Computed values

tetragonal ScGaAl2N4 [P4mm], +2% uniaxial strain along [001] by GGA-PBEsol → unit-cell edge length a 2.985 Å, length of lattice vector c 8.524 Å, density ρ 4.914 g/cm^3, ⟨dNN⟩ 2.039 Å, d_min(Sc–first shell) 2.112 Å, distance from scandium to the furthest atom in its first coordination sphere 2.279 Å
B3 BeSe, at 10 GPa by GGA-PBEsol → unit-cell edge length a 4.957 Å, density ρ 4.798 g/cm^3, ⟨dNN⟩ 2.146 Å, d_min(Se–first shell) 2.146 Å, distance from selenium to the furthest atom in its first coordination sphere 2.146 Å, relative volume change -9.738 % [lab value: BeSe (sphalerite, F-43m) at ambient pressure: a = 5.139 Å (298 K), density = 4.315 g/cm³]
hexagonal graphite (C), +0.5% biaxial strain in the (0001) plane by rev-vdW-DF2 → unit-cell edge length a 2.477 Å, length of lattice vector c 6.585 Å, density ρ 2.279 g/cm^3, ⟨dNN⟩ 1.430 Å, d_min(C–first shell) 1.430 Å, distance from carbon to the furthest atom in its first coordination sphere 1.430 Å [lab value: unstrained C (graphite, P63/mmc): density = 2.27 g/cm³; unstrained C (hexagonal graphite, P63/mmc): a = 2.462, c = 6.707 Å (300 K, quoted earlier experiment)]
trigonal GaBP2 [P3m1] by GGA-PBEsol → unit-cell edge length a 3.487 Å, length of lattice vector c 5.907 Å, density ρ 3.804 g/cm^3, ⟨dNN⟩ 2.074 Å, d_min(Ga–first shell) 2.247 Å, distance from gallium to the furthest atom in its first coordination sphere 2.333 Å
Ta3Sb [Pm-3n] by GGA-PBEsol → unit-cell edge length a 5.242 Å, density ρ 15.32 g/cm^3, ⟨dNN⟩ 2.698 Å, mean interatomic distance between antimony and its 12 nearest neighbouring atoms 2.930 Å [lab value: a = 5.259 Å (A15)]
rhombohedral Au5Sn [R32], +0.8% uniaxial strain along [0001] by GGA-PBEsol → unit-cell edge length a 5.053 Å, length of lattice vector c 14.59 Å, density ρ 17.04 g/cm^3, ⟨dNN⟩ 2.895 Å, d_min(Sn–first shell) 2.918 Å, distance from tin to the furthest atom in its first coordination sphere 2.965 Å [lab value: unstrained Au5Sn (ζ', R32): density = 16.3 g/cm³; unstrained Au5Sn (R32): a = 5.092, c = 14.333 Å (diffraction)]
tetragonal CdZn2S3 [I-4m2] by GGA-PBEsol → unit-cell edge length a 3.880 Å, length of lattice vector c 16.71 Å, density ρ 4.481 g/cm^3, ⟨dNN⟩ 2.360 Å
tetragonal NbSiAs [P4/nmm], -2% biaxial strain in the (001) plane by GGA-PBEsol → unit-cell edge length a 3.405 Å, length of lattice vector c 7.962 Å, density ρ 7.048 g/cm^3, ⟨dNN⟩ 2.563 Å, d_min(As–first shell) 2.642 Å, distance from arsenic to the furthest atom in its first coordination sphere 2.976 Å [lab value: unstrained NbSiAs (P4/nmm): a = 3.491, c = 7.899 Å (diffraction)]
fluorite-type CoSi2 [Fm-3m] by GGA-PBEsol → unit-cell edge length a 5.312 Å, density ρ 5.100 g/cm^3, ⟨dNN⟩ 2.300 Å, d_min(Si–first shell) 2.300 Å, distance from silicon to the furthest atom in its first coordination sphere 2.300 Å [lab value: a = 5.356 Å (CaF2 structure, 298 K), density = 4.9 g/cm³ (300 K)]
rock-salt BaS [Fm-3m], -1.5% biaxial strain in the (111) plane by GGA-PBEsol → unit-cell edge length a 6.309 Å, density ρ 4.484 g/cm^3, ⟨dNN⟩ 3.154 Å, d_min(Ba–first shell) 3.154 Å, distance from barium to the furthest atom in its first coordination sphere 3.154 Å, strain along the (111) plane normal 1.425 % [lab value: unstrained BaS (cubic, Fm-3m): density = 4.25 g/cm³ (298 K); unstrained BaS (rock salt, Fm-3m): a = 6.39 Å]
alpha-MgH2 by GGA-PBEsol → unit-cell edge length a 4.472 Å, length of lattice vector c 3.007 Å, density ρ 1.454 g/cm^3, ⟨dNN⟩ 1.925 Å, d_min(Mg–first shell) 1.925 Å, distance from magnesium to the furthest atom in its first coordination sphere 1.947 Å [lab value: a = 4.501, c = 3.01 Å (α, rutile), density = 1.45 g/cm³ (tetragonal, 298 K)]
CaNi2P2 [I4/mmm] by GGA-PBEsol → unit-cell edge length a 3.862 Å, length of lattice vector c 9.259 Å, density ρ 5.277 g/cm^3, ⟨dNN⟩ 2.397 Å [lab value: a = 3.916, c = 9.363 Å]
rhombohedral RbO3Br [R3m] by r²SCAN → unit-cell edge length a 6.198 Å, length of lattice vector c 8.062 Å, density ρ 3.963 g/cm^3, ⟨dNN⟩ 1.950 Å, mean interatomic distance between rubidium and its 9 nearest neighbouring atoms 3.112 Å [lab value: a = 6.218, c = 8.099 Å]
antifluorite Rb2Se [Fm-3m] by r²SCAN → unit-cell edge length a 8.052 Å, density ρ 3.179 g/cm^3, ⟨dNN⟩ 3.487 Å [lab value: a = 8.01 Å (quoted from the D'Ans-Lax handbook), density = 3.22 g/cm³]
tetragonal YNi2B2C [I4/mmm], -1% biaxial strain in the (001) plane by GGA-PBEsol → unit-cell edge length a 3.467 Å, length of lattice vector c 10.43 Å, density ρ 6.353 g/cm^3, ⟨dNN⟩ 1.842 Å, d_min(C–first shell) 1.493 Å, distance from carbon to the furthest atom in its first coordination sphere 1.493 Å [lab value: unstrained YNi2B2C (I4/mmm): a = 3.528, c = 10.546 Å (polycrystal, X-ray diffraction)]
rock-salt KI, at 2 GPa by GGA-PBEsol → unit-cell edge length a 6.736 Å, density ρ 3.607 g/cm^3, ⟨dNN⟩ 3.368 Å, d_min(K–first shell) 3.368 Å, distance from potassium to the furthest atom in its first coordination sphere 3.368 Å, relative volume change -11.45 % [lab value: KI (Fm-3m) at ambient pressure: a = 7.07 Å (298 K); KI (cubic, Fm-3m) at ambient pressure: density = 3.13 g/cm³ (specific gravity)]
rhombohedral LiNbO3 [R3c], at 4 GPa by GGA-PBEsol → unit-cell edge length a 5.073 Å, length of lattice vector c 13.70 Å, density ρ 4.825 g/cm^3, ⟨dNN⟩ 1.905 Å, d_min(Li–first shell) 2.004 Å, distance from lithium to the furthest atom in its first coordination sphere 2.209 Å [lab value: LiNbO3 (ferroelectric R3c) at ambient pressure: a = 5.146, c = 13.859 Å (single crystal, hexagonal setting, single-crystal XRD); LiNbO3 (trigonal, R3c) at ambient pressure: density = 4.64 g/cm³ (X-ray density)]
LiBSiO4 [I-4], -0.8% biaxial strain in the (001) plane by GGA-PBEsol → unit-cell edge length a 4.372 Å, length of lattice vector c 6.886 Å, density ρ 2.772 g/cm^3, ⟨dNN⟩ 1.572 Å, d_min(Li–first shell) 2.000 Å, distance from lithium to the furthest atom in its first coordination sphere 2.000 Å [lab value: unstrained LiBSiO4 (I-4): a = 4.399, c = 6.837 Å]
rock-salt HfN by GGA-PBEsol → unit-cell edge length a 4.490 Å, density ρ 14.12 g/cm^3, ⟨dNN⟩ 2.245 Å, mean interatomic distance between hafnium and its 6 nearest neighbouring atoms 2.245 Å [lab value: a = 4.52 Å (fcc), density = 13.84 g/cm³ (fcc, theoretical density)]
Ca3NSb [Pm-3m], -3% biaxial strain in the (111) plane by GGA-PBEsol → unit-cell edge length a 4.737 Å, density ρ 4.004 g/cm^3, ⟨dNN⟩ 2.555 Å, d_min(Ca–first shell) 2.369 Å, distance from calcium to the furthest atom in its first coordination sphere 2.369 Å, strain along the (111) plane normal 1.339 % [lab value: unstrained Ca3NSb (cubic antiperovskite, Pm-3m): a = 4.854 Å]
trigonal Rb2PtC2 [P-3m1], -1.5% biaxial strain in the (0001) plane by GGA-PBEsol → unit-cell edge length a 5.270 Å, length of lattice vector c 5.194 Å, density ρ 5.184 g/cm^3, ⟨dNN⟩ 2.137 Å, d_min(Pt–first shell) 1.959 Å, distance from platinum to the furthest atom in its first coordination sphere 1.959 Å [lab value: unstrained Rb2PtC2 (P-3m1): a = 5.369, c = 5.224 Å (diffraction)]
antifluorite Li2S, -1% uniaxial strain along [111] by GGA-PBEsol → unit-cell edge length a 5.643 Å, density ρ 1.698 g/cm^3, ⟨dNN⟩ 2.430 Å, d_min(Li–first shell) 2.430 Å, distance from lithium to the furthest atom in its first coordination sphere 2.448 Å, average lateral strain 0.188 % [lab value: unstrained Li2S (cubic, Fm-3m): density = 1.64 g/cm³ (298 K); unstrained Li2S (fluorite, Fm-3m): a = 5.71 Å (X-ray diffraction)]
Ti [P6/mmm] by GGA-PBEsol → unit-cell edge length a 4.515 Å, length of lattice vector c 2.800 Å, density ρ 4.825 g/cm^3, ⟨dNN⟩ 2.671 Å [lab value: a = 4.613, c = 2.825 Å (5.7 K, X-ray diffraction); Ti (α, hcp, P63/mmc): density = 4.507 g/cm³]
wurtzite ZnTe, +0.8% uniaxial strain along [0001] by GGA-PBEsol → unit-cell edge length a 4.262 Å, length of lattice vector c 7.085 Å, density ρ 5.751 g/cm^3, ⟨dNN⟩ 2.622 Å, d_min(Zn–first shell) 2.622 Å, distance from zinc to the furthest atom in its first coordination sphere 2.636 Å [lab value: unstrained ZnTe (cubic, F-43m): density = 5.51 g/cm³ (298 K); unstrained ZnTe (hexagonal high-temperature form, P63mc): a = 4.31, c = 7.09 Å (high-temperature form, above 430 C)]
NiAs-type PtSn [P63/mmc], -3.6% biaxial strain in the (0001) plane by GGA-PBEsol → unit-cell edge length a 3.976 Å, length of lattice vector c 5.604 Å, density ρ 13.59 g/cm^3, ⟨dNN⟩ 2.689 Å, d_min(Pt–first shell) 2.689 Å, distance from platinum to the furthest atom in its first coordination sphere 2.802 Å [lab value: unstrained PtSn (niggliite, P63/mmc): a = 4.111, c = 5.446 Å; unstrained PtSn (niggliite, nickeline group, P63/mmc): density = 13.18 g/cm³]
monoclinic AlBN2 [Cm], -1% biaxial strain in the (001) plane by rev-vdW-DF2 → unit-cell edge length a 5.617 Å, b-axis lattice constant 2.695 Å, length of lattice vector c 4.863 Å, density ρ 3.055 g/cm^3, ⟨dNN⟩ 1.587 Å, d_min(Al–first shell) 1.842 Å
tetragonal ordered In0.75Ga0.25P [P-4m2] by GGA-PBEsol → unit-cell edge length a 4.073 Å, length of lattice vector c 11.57 Å, density ρ 4.655 g/cm^3, ⟨dNN⟩ 2.482 Å
NaCl-type HfC, at 4 GPa by GGA-PBEsol → unit-cell edge length a 4.582 Å, density ρ 13.15 g/cm^3, ⟨dNN⟩ 2.291 Å, d_min(C–first shell) 2.291 Å, distance from carbon to the furthest atom in its first coordination sphere 2.291 Å, relative volume change -1.505 % [lab value: HfC (Fm-3m) at ambient pressure: a = 4.636 Å (powder, X-ray diffraction); HfC (face-centred cubic, Fm-3m) at ambient pressure: density = 12.7 g/cm³ (theoretical density)]
D022 VAl3, at 3 GPa by r²SCAN → unit-cell edge length a 3.717 Å, length of lattice vector c 8.180 Å, density ρ 3.875 g/cm^3, ⟨dNN⟩ 2.629 Å, d_min(Al–first shell) 2.629 Å, distance from aluminum to the furthest atom in its first coordination sphere 2.763 Å [lab value: VAl3 (tetragonal, I4/mmm) at ambient pressure: a = 3.78, c = 8.322 Å]
Ti2TaWN2 [P4mm] by r²SCAN → unit-cell edge length a 3.056 Å, length of lattice vector c 7.883 Å, density ρ 11.02 g/cm^3, ⟨dNN⟩ 2.167 Å
γ-TiAl, at 4 GPa by GGA-PBEsol → unit-cell edge length a 2.769 Å, length of lattice vector c 3.988 Å, density ρ 4.064 g/cm^3, ⟨dNN⟩ 2.769 Å, d_min(Al–first shell) 2.769 Å, distance from aluminum to the furthest atom in its first coordination sphere 2.795 Å [lab value: TiAl (tetragonal P4/mmm): a = 2.826, c = 4.074 Å (phase in multiphase Dy-doped Ti-Al alloy, XRD Rietveld refinement); TiAl (γ, P4/mmm) at ambient pressure: density = 3.7 g/cm³]
wurtzite ZnS [P63mc], +0.75% biaxial strain in the (0001) plane by GGA-PBEsol → unit-cell edge length a 3.807 Å, length of lattice vector c 6.172 Å, density ρ 4.178 g/cm^3, ⟨dNN⟩ 2.324 Å, d_min(Zn–first shell) 2.324 Å, distance from zinc to the furthest atom in its first coordination sphere 2.326 Å [lab value: unstrained ZnS (wurtzite 2H, P63mc): density = 4.09 g/cm³ (X-ray density); unstrained ZnS (wurtzite, P63mc): a = 3.814, c = 6.258 Å (metastable phase, stable above 1020 C)]